Calculated properties

ScGaO₃ [R3c] / r2SCAN / second-order elastic constant C33: 267.1 GPa / second-order elastic constant C44: 79.21 GPa
ZrHfC2 [P4/mmm] / PBEsol / second-order elastic constant C33: 518.7 GPa / second-order elastic constant C44: 163.8 GPa / νH: 0.204 / polycrystalline P-wave velocity: 7.017 km/s / isotropic aggregate VS: 4.278 km/s / Debye characteristic temperature from elastic data: 606.6 K
SiC [R-3m] / PBE / second-order elastic constant C33: 486.2 GPa / second-order elastic constant C44: 119.5 GPa / νH: 0.170 / polycrystalline P-wave velocity: 11.63 km/s / isotropic aggregate VS: 7.333 km/s / Debye characteristic temperature from elastic data: 1077 K; vs measured: SiC (3C, F-43m): Debye temperature = 1200 K (quoted as acoustic-phonon Debye temperature, approximate); SiC (phase not stated): Poisson's ratio = 0.14 (ceramic grade SiC-2), longitudinal speed of sound = 11800 m/s (ceramic, 1.8% porosity), transverse speed of sound = 7485 m/s (ceramic)
Sb₂S₃ [R-3m] / revPBE+D3 / second-order elastic constant C33: 36.75 GPa / second-order elastic constant C44: 27.14 GPa
ZnSe [P6₃mc], fixed ZnS cell / PBE / second-order elastic constant C33: 168.4 GPa / second-order elastic constant C44: 18.64 GPa / νH: 0.404 / polycrystalline P-wave velocity: 4.829 km/s / isotropic aggregate VS: 1.943 km/s / Debye characteristic temperature from elastic data: 240.4 K; vs measured: unstrained ZnSe (F-43m): longitudinal speed of sound = 4.27 km/s (298 K), transverse speed of sound = 2.46 km/s, Debye temperature = 275 K (low-temperature limit); unstrained ZnSe (sphalerite, F-43m): Poisson's ratio = 0.28 (CVD material)
Cd4S3Se [P3m1] / PBEsol / second-order elastic constant C33: 92.55 GPa / second-order elastic constant C44: 14.41 GPa / νH: 0.369 / polycrystalline P-wave velocity: 3.994 km/s / isotropic aggregate VS: 1.821 km/s / Debye characteristic temperature from elastic data: 207.6 K
LaGe₂TaO₈ [I-4m2] / PBE / second-order elastic constant C33: 387.2 GPa / second-order elastic constant C44: 51.61 GPa / νH: 0.331 / polycrystalline P-wave velocity: 6.275 km/s / isotropic aggregate VS: 3.154 km/s / Debye characteristic temperature from elastic data: 447.8 K
InGaO3 [R3c], on the lattice of BiGaO3 / LDA / second-order elastic constant C33: 188.1 GPa / second-order elastic constant C44: 43.81 GPa / νH: 0.296 / polycrystalline P-wave velocity: 5.450 km/s / isotropic aggregate VS: 2.936 km/s / Debye characteristic temperature from elastic data: 430.1 K
ReSSe [P-6m2] / PBE+D3(BJ) / second-order elastic constant C33: 72.86 GPa / second-order elastic constant C44: 25.91 GPa
chalcopyrite AgGaSe₂ / r2SCAN / second-order elastic constant C33: 67.81 GPa / second-order elastic constant C44: 20.93 GPa / νH: 0.363 / polycrystalline P-wave velocity: 3.818 km/s / isotropic aggregate VS: 1.771 km/s / Debye characteristic temperature from elastic data: 203.5 K; vs measured: C33 = 70.7 GPa (inelastic neutron scattering), C44 = 21.2 GPa (inelastic neutron scattering), Debye temperature = 156 K (chalcopyrite)
2H-SiGe / r2SCAN / second-order elastic constant C33: 208.0 GPa / second-order elastic constant C44: 50.71 GPa / νH: 0.196 / empirical Vickers hardness estimate: 9.652 GPa / polycrystalline P-wave velocity: 6.562 km/s / isotropic aggregate VS: 4.034 km/s
KYS₂ [R-3m], fixed KBiS₂ cell / LDA / second-order elastic constant C33: 67.14 GPa / second-order elastic constant C44: 24.99 GPa / νH: 0.206 / polycrystalline P-wave velocity: 4.978 km/s / isotropic aggregate VS: 3.028 km/s / Debye characteristic temperature from elastic data: 336.8 K